Ca2CuFeO3S (P4/nmm) / PBEsol / cell length a 3.746 angstrom / c-axis lattice parameter 14.78 angstrom / ρ_calc 4.478 g/cm³ / mean nearest-neighbour distance 2.115 angstrom / shortest nearest-neighbor distance 1.887 angstrom [observed: a = 3.827, c = 14.948 Å (powder XRD)]
NiBi2 (Pa-3) / r2SCAN / cell length a 6.537 angstrom / ρ_calc 11.33 g/cm³ / mean nearest-neighbour distance 2.692 angstrom / shortest nearest-neighbor distance 2.692 angstrom
SrPtO3 (R-3) / HSE06 / cell length a 5.502 angstrom / c-axis lattice parameter 15.94 angstrom / ρ_calc 7.887 g/cm³ / mean nearest-neighbour distance 2.083 angstrom / shortest nearest-neighbor distance 2.020 angstrom
R-phase BiFeO3 / r2SCAN / cell length a 5.578 angstrom / c-axis lattice parameter 13.87 angstrom [observed: a = 5.571, c = 13.858 Å (rhombohedrally distorted perovskite, single crystal, hexagonal setting, single-crystal diffraction)]
Zr2Ni12Si7 (P-3), Ga_Si center (6-fold site), sublattice concentration 1/14 / r2SCAN / cell length a 9.177 angstrom / c-axis lattice parameter 3.537 angstrom / mean distance between the dopant and its 6 nearest neighbours 2.354 angstrom / relative change in volume per atom 0.517 %
half-Heusler HfRhAs, Y_Hf center, sublattice concentration 1/8 / r2SCAN / cell length a 6.076 angstrom / mean distance between the dopant and its 4 nearest neighbours 2.724 angstrom / relative change in volume per atom 1.596 %
MnFe4B2P (Fmmm), Te_P center, sublattice concentration 1/4 / PBEsol / cell length a 7.736 angstrom / unit-cell parameter b 7.725 angstrom / c-axis lattice parameter 10.27 angstrom / mean distance between the dopant and its 10 nearest neighbours 2.490 angstrom / relative change in volume per atom 3.733 %
Au13Cu2 (P-1), Zn_Au center (site 6 of 7), sublattice concentration 1/26 / r2SCAN / cell length a 5.022 angstrom / unit-cell parameter b 7.022 angstrom / c-axis lattice parameter 7.515 angstrom / mean distance between the dopant and its 12 nearest neighbours 2.829 angstrom / relative change in volume per atom -0.810 %
ScB2C (Pmma), N_C center, sublattice concentration 1/8 / r2SCAN / cell length a 5.879 angstrom / unit-cell parameter b 3.218 angstrom / c-axis lattice parameter 4.089 angstrom / mean distance between the dopant and its 2 nearest neighbours 1.469 angstrom / relative change in volume per atom -0.681 %
RbSc5Te8 (C2/m) / r2SCAN / cell length a 21.53 angstrom / unit-cell parameter b 4.186 angstrom / c-axis lattice parameter 10.35 angstrom / ρ_calc 4.899 g/cm³ / mean nearest-neighbour distance 2.964 angstrom / lattice angle β of the conventional cell 104.5 ° [observed: a = 21.306, b = 4.139, c = 10.22 Å (on the paper's own axes)]
Ti3Ta2NbRu6 (P-3m1) / r2SCAN / cell length a 4.401 angstrom / c-axis lattice parameter 10.79 angstrom
Nb2MoCu (P4/mmm) / r2SCAN / cell length a 3.258 angstrom / c-axis lattice parameter 5.977 angstrom
TlNO2 (P3121) / HSE06 / cell length a 5.700 angstrom / c-axis lattice parameter 7.520 angstrom / ρ_calc 5.895 g/cm³ / mean nearest-neighbour distance 1.657 angstrom / shortest nearest-neighbor distance 1.242 angstrom [observed: a = 5.549, c = 7.323 Å (neutron powder diffraction); TlNO2 (Pm-3m): density 5.7 g/cm³ (298 K)]
Nb3Mo13 (Amm2) / r2SCAN / cell length a 8.975 angstrom / unit-cell parameter b 6.367 angstrom / c-axis lattice parameter 8.974 angstrom
Sc4Ru3In (P4/mmm), Zr_Sc center, sublattice concentration 1/16 / r2SCAN / cell length a 4.589 angstrom / c-axis lattice parameter 6.731 angstrom / mean distance between the dopant and its 13 nearest neighbours 2.991 angstrom / relative change in volume per atom 0.373 %
La2Au4Al3Si (P-4m2) / r2SCAN / cell length a 4.436 angstrom / c-axis lattice parameter 10.40 angstrom
V5Se4 (I4/m), Li_V center (12-fold site), sublattice concentration 1/15 / PBEsol / cell length a 9.157 angstrom / c-axis lattice parameter 3.294 angstrom / mean distance between the dopant and its 12 nearest neighbours 2.668 angstrom / relative change in volume per atom 0.094 %
AuAlS2 (Ibam) / HSE06+D3 / cell length a 6.346 angstrom / unit-cell parameter b 9.170 angstrom / c-axis lattice parameter 6.024 angstrom / ρ_calc 5.458 g/cm³ / mean nearest-neighbour distance 2.288 angstrom / average distance between Al and its 4 nearest neighbours 2.274 angstrom
SrHfO3 (Cmcm), Lu_Sr center (8-fold site), sublattice concentration 1/8 / r2SCAN / cell length a 8.066 angstrom / unit-cell parameter b 8.174 angstrom / c-axis lattice parameter 8.221 angstrom / mean distance between the dopant and its 8 nearest neighbours 2.530 angstrom / relative change in volume per atom -0.951 %
GeSi2N4 (P21/m), Sb_Si center (site 1 of 2), sublattice concentration 1/8 / r2SCAN / cell length a 7.788 angstrom / unit-cell parameter b 3.031 angstrom / c-axis lattice parameter 7.737 angstrom / mean distance between the dopant and its 4 nearest neighbours 2.034 angstrom / relative change in volume per atom 3.911 %
Ca5Pb3 (P63/mcm) / r2SCAN / cell length a 9.415 angstrom / c-axis lattice parameter 6.913 angstrom / ρ_calc 5.144 g/cm³ / mean nearest-neighbour distance 3.267 angstrom / shortest nearest-neighbor distance 3.223 angstrom
ordered Ga0.625Al0.375As0.125Sb0.875 (Pmm2) / r2SCAN / cell length a 4.311 angstrom / unit-cell parameter b 8.628 angstrom / c-axis lattice parameter 12.15 angstrom
Fe7Al4Ge6 (Im-3m) / PBEsol / cell length a 7.626 angstrom
Ta7Ru6B8 (P6/m) / r2SCAN / cell length a 9.523 angstrom / c-axis lattice parameter 3.105 angstrom
CsKNa2Te2 (P4mm) / r2SCAN / cell length a 5.204 angstrom / c-axis lattice parameter 8.447 angstrom
ScHfZr6 (P-6m2) / r2SCAN / cell length a 6.497 angstrom / c-axis lattice parameter 5.115 angstrom
NiZn6 (Cmcm) / r2SCAN / cell length a 7.256 angstrom / unit-cell parameter b 6.410 angstrom / c-axis lattice parameter 8.343 angstrom
beta-MoB2 (R-3m), Zr_Mo center, sublattice concentration 1/8 / r2SCAN / cell length a 3.026 angstrom / c-axis lattice parameter 21.19 angstrom / mean distance between the dopant and its 10 nearest neighbours 2.408 angstrom / relative change in volume per atom 2.397 %
LiTlPb2O6 (R3), In substituting for Pb (site 2 of 2), 1 in 8 / r2SCAN / cell length a 5.578 angstrom / c-axis lattice parameter 14.62 angstrom / mean distance between the dopant and its 6 nearest neighbours 2.190 angstrom / relative change in volume per atom -0.477 %
CaSc2O4 (I41/amd) / r2SCAN / cell length a 6.434 angstrom / c-axis lattice parameter 9.096 angstrom
CaCr2Se4 (P2/m) / r2SCAN / cell length a 6.394 angstrom / unit-cell parameter b 3.782 angstrom / c-axis lattice parameter 6.950 angstrom
Ca3LaSn12 (P4/mmm) / r2SCAN / cell length a 4.760 angstrom / c-axis lattice parameter 18.95 angstrom